DFT results

compound & space group & case & theory & remark & highest zone-center phonon frequency [cm⁻¹] & experiment \\
\hline
Li2SrCaAs2 & P-3m1 & - & PET-MAD-S 1.6 (machine-learned potential) & without LO-TO splitting & 410 & - \\
Cd3In3P3Se2S & #8 & at a pressure of 0.5 GPa & SevenNet-l3i5 (machine-learned potential) & without LO-TO splitting & 320 & - \\
D03 Fe3Ge & - & uniaxial [111] strain of +2.4%, laterally clamped & HSE06 & without LO-TO splitting & 253 & - \\
Ti4WRu3 & #123 & - & HSE06 & without LO-TO splitting & 388 & - \\
CsInBiH & #156 & - & PET-MAD-S 1.6 (machine-learned potential) & without LO-TO splitting & 1473 & - \\
Ag2Te & #194 & - & r2SCAN & without LO-TO splitting & 150 & - \\
Ag2SiTeO6 & #146 & - & HSE06 & without LO-TO splitting & 748 & - \\
Mg2La2Pd & I4/mmm & on the lattice of Mg2Sc2Pd & r2SCAN & without LO-TO splitting & 313 & - \\
CaMn2P2 & #164 & +0.75% uniaxial deformation along [0001] & r2SCAN & without LO-TO splitting & 354 & - \\
LaAuOS & #67 & - & MACE-MPA-0+D3(BJ) (machine-learned potential) & without LO-TO splitting & 454 & - \\
CrRu2Zn & #225 & at a pressure of 10 GPa & PBEsol & without LO-TO splitting & 263 & - \\
Mg2Rh6C & #225 & - & PET-MAD-S 1.6 (machine-learned potential) & without LO-TO splitting & 601 & - \\
tetragonal GeO2 & - & shear strain of +4.5% between the [001] and [110] directions & HSE06 & without LO-TO splitting & 869 & unstrained GeO2 (rutile-type, P42/mnm): highest zone-centre phonon 873 cm⁻¹ (300 K, micro-Raman spectroscopy) \\
MoP & Pnma & - & PBEsol & without LO-TO splitting & 414 & MoP (P-6m2): highest zone-centre phonon 409 cm⁻¹ (single crystal, Raman at room temperature) \\
Hf2Sn & #139 & - & optB88-vdW & without LO-TO splitting & 146 & - \\
La2FeZnO6 & R-3 & - & HSE06 & without LO-TO splitting & 707 & - \\
LaNiO2 & P4/mmm & -1% biaxial strain in the (100) plane & HSE06 & doubtful; without LO-TO splitting & 585 & - \\
AuGaTe2 & #1 & - & HSE06+D3(BJ) & without LO-TO splitting & 224 & - \\
NbRh3Al2 & P4/mmm & on the lattice of NbRh3Ga2 & PBEsol & without LO-TO splitting & 366 & - \\
CaC2-type BaO2 & - & +1.5% uniaxial deformation along [001] & LDA & without LO-TO splitting & 928 & unstrained BaO2 (I4/mmm): highest zone-centre phonon 843 cm⁻¹ (powder, Raman) \\
Nb4B2SnO & #187 & - & PBEsol & without LO-TO splitting & 705 & - \\
In4P2AsSb & #156 & at a pressure of 2 GPa & GFN1-xTB (tight binding) & without LO-TO splitting & 354 & - \\
Pt3Pd3Ag3AlIn2 & #35 & - & PBEsol & without LO-TO splitting & 282 & - \\
Ca2Zn3S5 & #160 & - & PBEsol & without LO-TO splitting & 370 & - \\
B2 RhMn & - & lattice parameters set to RhGa values & PBEsol & without LO-TO splitting & 228 & - \\
Zn2CdHgS3Se & #6 & +1.2% (001) biaxial strain & PET-OMAD-S (machine-learned potential) & without LO-TO splitting & 306 & - \\
Sc2ZnO4 & #160 & - & PBEsol & without LO-TO splitting & 658 & - \\
CuAlTe2 & I-42d & -0.8% biaxial strain in the (001) plane & PBEsol+D3 & without LO-TO splitting & 339 & - \\
TiNbMoCo & F-43m & - & r2SCAN & without LO-TO splitting & 254 & - \\
KLi2SbS4 & #121 & shear strain of +4.5% between the [110] and [001] directions & PBEsol & without LO-TO splitting & 376 & - \\
NaGaH4 & #63 & - & r2SCAN+D3(BJ) & without LO-TO splitting & 1928 & - \\
LiInZrSe3 & #11 & - & PET-OMat-S (machine-learned potential) & without LO-TO splitting & 412 & - \\